Simulation summary

compound	symmetry	observed	theory	volume [Å³/atom]
monoclinic AlMgP₃Si	Cm	-	DFT-r2SCAN	20.8
La2Sc3O7	C2/m	-	DFT-r2SCAN	12.9
monoclinic Cu₂NiO₄Ti	P2/c	-	r2SCAN+U	11.2
2H-S₂Sn	P-3m1	-	vdW-DF-cx	22.7
Ba2MgF6	P-3m1	-	r2SCAN0	14.1
orthorhombic CaNa₂O₄	Immm	-	r2SCAN+rVV10	14.5
trigonal BiInMg₂Te₂	P3m1	-	r2SCAN+rVV10	35.0
B2 AlCo	-	-	DFT-r2SCAN	11.4
rhombohedral Ag₃Au₃Ge₁₀P₁₂	R3m	-	r2SCAN+rVV10	19.8
cubic BAs	F-43m	volume = 13.63 Å³/atom (diffraction)	DFT-r2SCAN	13.7
orthorhombic GeLiMg₄Pd₄Sb₃	Pmm2	-	r2SCAN+rVV10	18.8
rhombohedral Ca₂N₃Th₂	R-3m	-	optB86b-vdW	19.7